{"compound": "Ti2FeCoO6", "space_group": "R3", "method": "rSCAN", "remark": "doubtful: it includes the strain energy of another functional's geometry", "enthalpy of formation [eV atom⁻¹]": -2.55}
{"compound": "InCu3O2", "space_group": "R-3m", "system": "(0001) surface, 13.1 Å film", "method": "PBE+U+D3(BJ)", "remark": "doubtful: it includes the strain energy of another functional's geometry", "surface energy σ [J/m2]": 0.40}
{"compound": "tetragonal tungsten disilicide", "system": "neutral tungsten monovacancy, 27-atom supercell, Si-rich conditions", "method": "GGA-PBE", "remark": "doubtful: it includes the strain energy of another functional's geometry", "formation enthalpy [eV]": 2.20}
{"compound": "tin(IV) sulfide", "space_group": "Fd-3m", "system": "(0 0 1) surface, 10.4-Å-thick slab", "method": "revTPSS", "IP [eV]": 6.00, "measured": "SnS2 (2H polytype, hexagonal layered, P-3m1): ionisation energy 6.44 eV (single crystal, (001) face, 300 K, XPS valence band and secondary electron cut-off)"}
{"compound": "H4MnO2BrCl", "space_group": "Cm", "method": "DFT-LDA", "remark": "not the ground state", "maximum local spin moment [μ_B]": 4.793}
{"compound": "BaSrBi5Sb", "space_group": "P4/mmm", "method": "r²SCAN", "remark": "doubtful: it includes the strain energy of another functional's geometry", "energy of mixing ΔE_mix (reference states: BaSrBi6 and BaSrSb6, both in space group P4/mmm) [meV atom⁻¹]": -5.740}
{"compound": "Al2S3", "space_group": "R-3c", "system": "(10-10) surface, 5.2 Å film", "method": "PW91", "E_vac − E_CBM [eV]": 3.73}
{"compound": "Cu3Al2", "system": "(001) surface slab, approximately 8 Å thick, {210} in cubic notation", "method": "GGA-PBEsol", "E_vac − EF [eV]": 4.41}